Simulation summary

orthorhombic B₂CoMn [Pmc2₁], at 4 GPa
functional: LDA
magnetic moment: 0.20 μB per atom
observed: Co0.5Mn0.5B (alloy, Pnma) at ambient pressure: saturation moment per atom = 0.4245 μB (VSM)

rhombohedral Al₃Pu [R3̄m], +1.2% uniaxial strain along [11-20]
functional: PBEsol
remark: not the ground state
magnetic moment: 1.35 μB per atom

L10 CoPt [P4/mmm], +2.25% shear strain between [100] and [001]
functional: WC
magnetic moment: 1.14 μB per atom
observed: unstrained CoPt (P4/mmm): net moment = 1.2 μB/atom

orthorhombic CoMnNi₃Pt₄ [Imm2], +3% biaxial strain in the (001) plane
functional: N12
magnetic moment: 0.87 μB per atom

ZrWCoSi2 [I-4m2], +3% biaxial strain in the (001) plane, other dimensions held
functional: r2SCAN
magnetic moment: 0.42 μB per atom

cubic Cl₆Cs₂KV [Fm3̄m]
functional: TM
magnetic moment: 0.20 μB per atom

monoclinic NbTaTe₈VW [Cm], +4.5% biaxial strain in the (100) plane, other dimensions held
functional: HSE06
magnetic moment: 0.23 μB per atom

trigonal Pt₂Se₅Te₃V₂ [P3m1], spins ferromagnetic
functional: r²SCAN+D3(BJ)
magnetic moment: 0.24 μB per atom

orthorhombic Co₃GaNi₂ [Cmmm]
functional: PBEsol
magnetic moment: 0.86 μB per atom

monoclinic CrPd₂Zn₆ [C2/m]
functional: MS-PBEl
magnetic moment: 0.45 μB per atom

Zr2Mo2CrC5 [R3m], -2% uniaxial strain along [0001]
functional: HSE06
magnetic moment: 0.20 μB per atom

RbMnSe2 [I-4m2]
functional: SCAN
magnetic moment: 1.00 μB per atom

Ru4FeAl3 [P4/mmm]
functional: r²SCAN+SOC
magnetic moment: 0.00 μB per atom

tetragonal Al₄Co₂NiRu [P4/mmm], -2.4% biaxial strain in the (100) plane
functional: r2SCAN
magnetic moment: 0.10 μB per atom

tetragonal FeGaNi₂ [P4/mmm], at 2.5 GPa
functional: HSE06
magnetic moment: 0.99 μB per atom
observed: FeGaNi2 (orthorhombic martensite) at ambient pressure: saturation moment per atom = 0.792 μB (5 K)

ScVO3 [Pnma], +1% uniaxial strain along [010], other dimensions held
functional: HSE06
magnetic moment: 0.40 μB per atom